{"formula": "xenon", "sg": "No. 194", "case": "at 6 GPa", "xc": "HSE06+D3", "calculated smallest direct gap [eV]": 7.837, "experimental value": "Xe (Fm-3m) at ambient pressure: band gap 9.29 eV"}
{"formula": "Li2SiSe2S", "sg": "No. 36", "xc": "HSE06 hybrid DFT", "calculated smallest direct gap [eV]": 3.541, "hole mass (harmonic mean over directions) [m_e]": 0.834}
{"formula": "In2SeS", "sg": "No. 187", "case": "+2% (0001) biaxial strain", "xc": "B3LYP", "calculated smallest direct gap [eV]": 1.214}
{"formula": "LuScB2O6", "sg": "No. 148", "xc": "DFT (PBEsol)", "calculated smallest direct gap [eV]": 4.488}
{"formula": "lutetium oxide", "sg": "No. 63", "xc": "HSE06 hybrid DFT", "calculated smallest direct gap [eV]": 4.385, "median energy of the optical transitions [eV]": 10.88, "experimental value": "Lu2O3 (Ia-3): band gap 5.5 eV"}
{"formula": "Ca2CdAsBi", "sg": "Cmc21", "xc": "revM06", "calculated smallest direct gap [eV]": 2.174}
{"formula": "PbCaSn2O6", "sg": "No. 123", "xc": "GW (G0W0@HSE06)", "calculated smallest direct gap [eV]": 3.907}
{"formula": "SnGaBO4", "sg": "No. 62", "xc": "B3LYP", "calculated smallest direct gap [eV]": 4.592}
{"formula": "HfZr2S2Se4", "sg": "No. 156", "xc": "B3LYP", "calculated smallest direct gap [eV]": 2.053}
{"formula": "Ba2LaNbO6", "sg": "No. 12", "xc": "DD-r²SCANH", "calculated smallest direct gap [eV]": 5.363}
{"formula": "BaLaAlO4", "sg": "I4mm", "xc": "HSE06 hybrid DFT", "calculated smallest direct gap [eV]": 4.336}
{"formula": "Hf2N2Se", "sg": "P63/mmc", "case": "+1.6% biaxial strain in the (0001) plane, other dimensions held", "xc": "HSE06 hybrid DFT", "calculated smallest direct gap [eV]": 2.703}